DFT results

formula, space group, system, theory, remark, calculated band gap [eV], experiment
BaSnHf2O6, P4/mmm, at 10 GPa, WC, -, 3.18, -
wurtzite ZnSe, P63mc, +1% biaxial strain in the (0001) plane, PBEsol+SOC, -, 0.92, "unstrained ZnSe (wurtzite, P63mc): band gap = 2.83 eV"
tetragonal NaYO2 (sodium yttrium oxide), I4_1/amd, with the lattice vectors of NaLuO2, WC, -, 4.33, -
orthorhombic ZrSi2O6, C222, external pressure of 1.5 GPa, DFT (LDA), -, 4.87, -
tetragonal intermetallic VAuZn2, P4/mmm, -, r2SCAN+rVV10, -, 0.00, -
orthorhombic ordered Ge0.75Si0.25O2, Cmmm, +0.5% biaxial strain parallel to (100), PBE0@PBE, -, 4.33, -
trigonal SrGaGeH, P3m1, -, HSE06@PBE, -, 0.95, -
Ge2MoCrSe6, -, 2D slab, DFT-PBE, not the ground state, 0.16, -
hexagonal MoSSe, P-6m2, "ε_[11-20] = -1.5%, uniaxial", DFT-PBE, -, 0.75, "MoSSe (Janus 1H monolayer, P3m1): optical gap = 1.75 eV (monolayer, 77 K, photoluminescence)"
tetragonal AlNbO4 (aluminum niobium oxide), P-4m2, -, hybrid DFT (HSE06), -, 3.62, -
hexagonal Zr3C2 (zirconium carbide), P6_3/mmc, external pressure of 8 GPa, DFT (LDA), -, 0.00, -
cubic ordered Al0.75In0.25As, P-43m, -, DFT (LDA), -, 1.40, -